Crystal	Symmetry	Case	Functional	Result	lab value
Cr$_3$S$_4$	No. 148	-	SevenNet-0 (machine-learned potential)	elastic stiffness c44 29.56 GPa; ν$_H$ 0.229; longitudinal wave velocity of the polycrystalline aggregate 4.406 km/s; polycrystalline transverse sound velocity 2.612 km/s; Debye temperature from elastic constants 329.7 K	-
HfAgZn$_2$	No. 225	-	rSCAN	average DOS within approximately ±0.2 eV of the Fermi level 0.437 states/eV per atom; Fermi-surface average of v$_F$ 5.497 10⁵ m/s	-
SnGeS$_3$	No. 14	-	rev-vdW-DF2	hole eff. mass (directional harmonic avg.) 0.795 mₑ	-
BaTiS$_3$	No. 156	-	LAK	volume 24.6 Å³/atom	BaTiS3 (P63/mmc): volume = 22.92 Å³/atom (diffraction)
Zr$_3$MnPd$_4$	No. 123	lattice fixed to that of Ti$_3$MnPd$_4$	r2SCAN	calculated E$_g$ 0.00 eV	-
FePd6Ni	P4/mmm	-	EAM (force field)	G$_{VRH}$ 55.72 GPa; VRH Young's modulus 152.3 GPa; elastic stiffness c11 233.6 GPa; elastic stiffness c12 169.1 GPa; elastic stiffness c13 169.5 GPa; elastic stiffness c33 232.1 GPa	-
NbGe	Immm	+1.5% uniaxial strain along [100]	PBEsol	volume 17.3 Å³/atom	-
B$_4$NP$_2$As	No. 156	P = 2.5 GPa	HSE06	calculated E$_g$ 0.62 eV	-
AuCu3-type UPb$_3$	-	-	HSE06	average DOS within approximately ±0.4 eV of the Fermi level 0.809 states/eV per atom; maximum site-projected spin moment 2.716 μ_B	ordered moment = 1.7 μB (polycrystal, for U, 4.2 K, powder neutron diffraction)
LaMoAl$_4$	No. 51	-	PET-OMat-S (machine-learned potential)	enthalpy of formation -0.27 eV/atom	-
Ba$_2$CoAgN	No. 123	-	PBEsol	elastic stiffness c33 244.6 GPa; elastic stiffness c44 20.45 GPa; ν$_H$ 0.289; longitudinal wave velocity of the polycrystalline aggregate 3.978 km/s; polycrystalline transverse sound velocity 2.168 km/s; Debye temperature from elastic constants 253.9 K	-
TiNi$_2$Si$_3$	No. 160	-	r2SCAN	volume 13.6 Å³/atom	-